PBE0-1/3 predicts that Sn3Si2Ge [Imm2, No. 44] (biaxial ε_∥ = -1%, (001) plane) (remark: without LO-TO splitting) has a top optical phonon of 408 cm⁻¹. LDA predicts that cesium hexafluorobromate [R-3m, No. 166] (remark: without LO-TO splitting) has a top optical phonon of 554 cm⁻¹. Experimentally, CsBrF6 (R-3) has a highest zone-centre phonon of 562 cm⁻¹ (powder, Raman).